Computed values

* rhombohedral HfZr3Se8 (R-3m, no. 166): PET-OMat-S (machine-learned potential) volume 22 Å³/atom
* HfNi2Si2 (I4/mmm): LDA (VWN) electronic density of states near the Fermi level (within about 0.2 eV) 0.518 states/eV per atom
* tetragonal BaTaAsO2 (P4/mmm, no. 123): GGA-PBEsol formation enthalpy -1.9 eV atom⁻¹
* GaAl3P2As2 (Pm), +0.8% uniaxial strain along [001]: GLLB-SC hole effective mass mh* harmonically averaged over directions 0.305 m_0
* cubic hafnium orthosilicate (HfSiO4) (F-43m, no. 216), (001) biaxial strain, ε = +1%: GGA-PBE (remark: without LO-TO splitting) highest-frequency Γ mode without LO–TO splitting 1048 cm⁻¹; vs observed: unstrained HfSiO4 (I41/amd): highest zone-centre phonon = 1022 cm⁻¹ (powder, Raman spectroscopy)
* monoclinic HfPtS2Se2 (C2/m, no. 12): PBE+D3(BJ) formation enthalpy -0.9 eV atom⁻¹
* monoclinic Si2GeP4 (P21/m, no. 11), uniaxial strain ε = +3% along [001]: GGA-PBE elastic strain energy 3.059 meV atom⁻¹, uniaxial stress (tension positive) 1.132 GPa
* WS2 (P63/mmc), +2.4% biaxial strain in the (0001) plane: GW (G₀W₀@LDA) theoretical E_gap 1.2 eV; vs observed: unstrained WS2 (P63/mmc): band gap = 1.4 eV (indirect, bulk)
* monoclinic Ge2STe (Cm, no. 8), (100) biaxial strain, ε = -2%: GGA-PBEsol lattice parameter a 7.262 Å, unit-cell edge length b 3.902 Å, cell length c 6.664 Å, density 5.657 g/cm^3, average nearest-neighbour interatomic distance 2.570 Å, minimum distance from Ge to its nearest neighbors 2.484 Å
* HgPbBi2 (P3m1): GGA-PBE (remark: doubtful) mean carrier speed at the Fermi energy 4.259 10⁵ m/s
* tetragonal Co4FePt3 (I4/mmm, no. 139): EAM (force field) C44 93.17 GPa
* WNb (Pm-3m), at 16 GPa: PET-MAD-S 1.6 (machine-learned potential) (remark: without LO-TO splitting) highest-frequency Γ mode without LO–TO splitting 221 cm⁻¹